rhombohedral ordered Ga₀.₅Al₀.₅Sb (space group R3m) was studied in WC (remark: doubtful: the gap is so narrow that the bands may be crossed or inverted), where its calculated E_gap equals 0.09 eV.

Within DFT-PBEsol, Ca2OI2 (space group Cmmm) is found to have a calculated E_gap of 1.63 eV.

cubic Mg₃CTe (space group Pm3̄m) (under biaxial strain of +2.4% in the (001) plane, other dimensions fixed) was studied in HSE06@PBE, where its calculated E_gap equals 1.37 eV.

orthorhombic Rb₂Pd₃Se₄ (space group Fddd) was studied in hybrid DFT (HSE06), where its calculated E_gap equals 1.92 eV.

Within hybrid DFT (HSE06), monoclinic Cd₂Hg₂S₂TeSe (space group Pm) (uniaxial strain ∥ [001]: +1.6%) (remark: doubtful: the step to a band edge, which was taken from another method's bands, may not hold here) is found to have a calculated E_gap of 0.00 eV.

Within DFT-PBEsol, trigonal WVS₃Te (space group P3m1) is found to have a calculated E_gap of 0.00 eV.

rhombohedral Hf₂Zr₃CN₄ (space group R3̄m) (-1% biaxial strain parallel to (0001)) was studied in DFT (r2SCAN), where its calculated E_gap equals 0.00 eV.

Within DFT-PBEsol, tetragonal perovskite barium metatitanate (external pressure of 8 GPa) is found to have a calculated E_gap of 1.81 eV. As measured, BaTiO3 (P4mm) at ambient pressure has a band gap of 3.2 eV.

monoclinic In₂GaAlO₆ (space group Cm) (uniaxial strain ∥ [010]: +0.8%) was studied in HSE06@PBE, where its calculated E_gap equals 3.12 eV.

aluminium arsenide (keeping the AlP lattice) was studied in HSE06@PBE, where its calculated E_gap equals 1.96 eV. As measured, unstrained AlAs (zincblende, F-43m) has a band gap of 2.15 eV (298 K).

Within DFT (LDA), orthorhombic NbVO₅ (space group Pnma) (+3.6% biaxial strain parallel to (001)) is found to have a calculated E_gap of 1.68 eV.

Within GW (G0W0 from LDA), cubic titanium orthosilicate (space group F4̄3m) is found to have a calculated E_gap of 7.11 eV.

perovskite potassium zinc trifluoride was studied in hybrid DFT (HSE06), where its calculated E_gap equals 6.25 eV.

Within WC, KLaSn2O6 (space group P4/mmm) (at 7.5 GPa) is found to have a calculated E_gap of 1.43 eV.

Within vdW-DF, AgO4I (space group I-42m) (+2% biaxial strain in the (001) plane) is found to have a calculated E_gap of 0.23 eV. Measurements on unstrained AgO4I (I41/a) find an optical gap of 1.69 eV (powder, direct, UV-vis diffuse reflectance).

Within hybrid DFT (HSE06), MgGeAs2 (space group P3m1) is found to have a calculated E_gap of 0.00 eV.

monoclinic ordered Sn₀.₂₅Ge₀.₇₅Te (space group Pm) (+3% biaxial strain parallel to (001)) was studied in rev-vdW-DF2, where its calculated E_gap equals 0.43 eV.

Within DFT (r2SCAN), tetragonal Sc₂Ru₃Ni₃C₂ (space group P4̄m2) (under biaxial strain of +2% in the (001) plane, other dimensions fixed) is found to have a calculated E_gap of 0.00 eV.

Within PBEsol0, tetragonal AgAuHgSiSe₄ (space group I4̄) (remark: doubtful: the run may have ended in a false, metastable or unconverged electronic or spin state) is found to have a calculated E_gap of 0.36 eV.

Within DFT-PBE, rutile SnO2 (space group P42/mnm) (started as Imma) is found to have a calculated E_gap of 0.68 eV. Measurements on SnO2 (P42/mnm) find a band gap of 3.59 eV.

LiTaO3 (space group R3c) (at 12 GPa) was studied in PBE0@PBE, where its calculated E_gap equals 6.66 eV. Experimentally, LiTaO3 (R3c) at ambient pressure has an optical gap of 4.64 eV (single crystal, optical absorption).

4H-elemental silicon was studied in PBE0, where its calculated E_gap equals 2.01 eV. Experimentally, Si (phase not stated) has a band gap of 1.17 eV (indirect, X valley).

Ge2Si (space group Imma) (+2.25% shear strain between [001] and [100]) was studied in HSE06@PBE, where its calculated E_gap equals 0.90 eV.

Within GLLB-SC, hexagonal ordered ZnS₀.₅Se₀.₅ (space group P6₃mc) is found to have a calculated E_gap of 2.45 eV.

Within DFT (LDA), trigonal GeSi₄C₄Sn (space group P3m1) (-1% biaxial strain parallel to (101̄0)) is found to have a calculated E_gap of 0.00 eV.

Within GW (G0W0 from PBE), MoSTe (space group R3m) is found to have a calculated E_gap of 0.81 eV.

Within DFT-PBE, trigonal ordered WSe₁.₇₅Te₀.₂₅ (space group P3m1) (-3% biaxial strain parallel to (0001)) is found to have a calculated E_gap of 0.76 eV.

trigonal Mg₆SeTe₅ (space group P3m1) (+3.6% shear deformation between [11̄00] and [0001]) was studied in DFT-PBE, where its calculated E_gap equals 1.99 eV.

Within DFT (LDA), orthorhombic ordered W₀.₂₅Mo₀.₇₅Se₂ (space group Pmm2) is found to have a calculated E_gap of 0.82 eV.

trigonal Al₃AsSb₂ (space group P3m1) (+4.5% shear deformation between [0001] and [11̄00]) was studied in HSE06@PBE, where its calculated E_gap equals 0.98 eV.

rhombohedral RbSn₂Sb₃O₁₂ (space group R3̄) was studied in PBEsol+D3, where its calculated E_gap equals 1.78 eV.

Within DFT (LDA), monoclinic Cu₄In₃ScO₈ (space group P2/m) is found to have a calculated E_gap of 0.68 eV.